DFT results

| crystal | space group | case | method | remark | result | measured |
|---|---|---|---|---|---|---|
| tetragonal Sr2MgWO6 | - | - | HSE06@PBE | - | calculated band gap 4.85 eV | optical gap 3.6 eV (onset of absorption, approximate) |
| ZnCdCu2F8 | I422 | - | PBEsol+U | doubtful | electron effective mass 4.20 electron masses | - |
| ordered NiGe0.5Si0.5 | Pmc2_1 | (010)-oriented surface, 5.7 Å slab | DFT-PBE | - | density of states within about 0.2 eV of the Fermi level 0.650 states/eV per atom | - |
| B2 AlPd | Pm-3m | scandium atom occupying an aluminum lattice site (Sc_{Al}), on 1 of 16 sublattice sites | DFT-PBEsol | - | density of states within about 0.4 eV of the Fermi level 0.330 states/eV per atom | - |
| Mo | - | (110)-oriented surface, 6.7 Å slab | optB86b-vdW | - | work function 4.88 eV | work function 4.95 eV ((110) face) |
| ordered Mg2Sn0.5Ge0.5 | P4/mmm | antimony atom occupying a germanium lattice site (Sb_{Ge}), on 1 of 4 sublattice sites | r2SCAN+rVV10 | - | calculated widest gap near the Fermi level 0.234 eV; calculated gap between filled and empty levels 0.000 eV | - |
| Sb6STe8 | C2/m | sheet, 2 layers | PBE+D3(BJ) | - | mean distance to the nearest neighbour 2.981 Å; height between the outermost atoms 17.33 Å; mean spacing of the layers 9.967 Å | - |
| NbMo2 | P-3m1 | (0001)-oriented surface, 8.4 Å slab | DFT-PBE | - | calculated band gap 0.00 eV | - |
| CdHfO3 | R3c | neutral vacancy on the cadmium sublattice (V_{Cd}), 70-atom simulation cell | AM05 | doubtful: the moment doesn't fit the electron count, so bands are partly filled on this k-mesh | net spin moment of the cell 0.749 μB; largest spin moment on one atom 0.029 μB | - |
| Sn2Hf3GeSi2O16 | Pmm2 | - | DFT-PBEsol | - | volume 10.8 Å³ per atom | - |
| ordered Mg0.5Zn0.5Se | P3m1 | (11-20)-oriented surface, 10.4 Å slab | PBE+D3(BJ) | - | electron affinity 3.60 eV | - |
| Hf2SnPbSi4O16 | Imm2 | - | SevenNet-l3i5 (machine-learned potential) | - | shear modulus (Hill average) 109.1 GPa; Young's modulus (Hill average) 277.8 GPa; highest zone-centre vibration of the computed cell 844.6 cm⁻¹; energy of mixing from HfSnSi2O8 and HfPbSi2O8 in the Cmm2 structure 1.163 meV/atom | - |
| LaBiO2I2 | - | sheet | HSE06@PBE | - | calculated widest gap near the Fermi level 2.367 eV; calculated gap between filled and empty levels 2.367 eV | - |
| CoPdNi | P3m1 | (11-20) surface, 7.8 Å film | PET-OMat-S (machine-learned potential) | - | surface energy 1.85 J/m² | - |
| CaMgO4 | P2_1/c | (001)-oriented surface, 5.2 Å slab | DFT-PBEsol | - | mean distance to the nearest neighbour 1.722 Å; distance between the film's outermost nuclei 3.457 Å; shortest distance between two atoms 1.498 Å | - |
| Mg2CdO3 | Immm | (010) surface, 8.9 Å film | DFT-PBEsol | - | calculated smallest direct gap 1.844 eV | - |
| GeSi5 | Cmc2_1 | neutral vacancy on the silicon sublattice (V_{Si}) (site 2 of 5), 36-atom simulation cell | DFT (r2SCAN) | - | mean outward shift of the defect site's first shell of neighbours -0.094 Å; largest shift of a host atom 0.345 Å | - |
| Cd3ZnTeSe3 | Amm2 | - | DFT-PBEsol | - | hole mass (harmonic mean over directions) 0.147 m_e; energy of mixing from Cd3ZnTe4 and Cd3ZnSe4 in the Amm2 structure -2.060 meV/atom | - |
| GeSi2N4 | Pm | - | DFT (LDA) | - | calculated band gap 3.69 eV | - |
| PtPdTe2Se2 | Pm | - | optB88-vdW | without LO-TO splitting | highest zone-center phonon 195 cm⁻¹ | - |
| graphite (C) | P6_3/mmc | 2D sheet, 1 layer thick | hybrid DFT (HSE06) | doubtful | work function 4.29 eV | C (graphene, P63/mmc): work function 4.34 eV (monolayer, film) |
| In3AsSb2 | I-4m2 | - | DFT (r2SCAN) | - | calculated band gap 0.00 eV | - |
| MoCo2B4 | Immm | - | DFT (LDA) | - | volume 7.9 Å³ per atom | volume 8.34 Å³/atom (diffraction) |
| Sb2Te3 | R-3m | sheet, 1 layer | PBE+D3(BJ) | - | electron affinity 4.13 eV | - |
| TaS2 | - | 2D sheet | DFT (LDA) | - | calculated band gap 0.00 eV | - |
| ordered InSe0.5S0.5 | P-6m2 | antimony atom occupying a selenium lattice site (Sb_{Se}), on 1 of 8 sublattice sites | PBE+D3(BJ) | - | lattice constant a 3.944 Å; lattice constant c 16.65 Å; mean distance from the doped site to its 3 nearest neighbours 2.827 Å; change in volume per atom 0.893 % | - |
| ordered Cd0.75Zn0.25S | Cm | - | DFT (LDA) | - | hole mass (harmonic mean over directions) 0.308 m_e | - |
| TaC | I4/mmm | neutral vacancy on the carbon sublattice (V_{C}), (001)-oriented, in-plane biaxial strain of -1.6%, supercell size 32 atoms | DFT (r2SCAN) | - | density of states within about 0.4 eV of the Fermi level 0.302 states/eV per atom | - |
| ordered Ge0.75Si0.25 | P3m1 | neutral germanium-on-silicon antisite (Ge_{Si}), 36-atom simulation cell | DFT-PBEsol | - | mean outward shift of the defect site's first shell of neighbours 0.039 Å; largest shift of a host atom 0.046 Å | - |
| LiSb | P4/mmm | neutral antimony-on-lithium antisite (Sb_{Li}), in the lithium-rich limit, using a cell of 32 atoms | DFT (r2SCAN) | doubtful | formation energy 3.13 eV | - |
| TiCuAl4 | Amm2 | (010)-oriented surface, 3.9 Å slab | DFT-PBE | - | work function 4.15 eV | - |
| Ti2HfCN2 | Imm2 | molybdenum atom occupying a titanium lattice site (Mo_{Ti}) (site 1 of 2), on 1 of 10 sublattice sites | DFT (r2SCAN) | doubtful: it includes the strain energy of another functional's geometry | substitution energy 2.68 eV | - |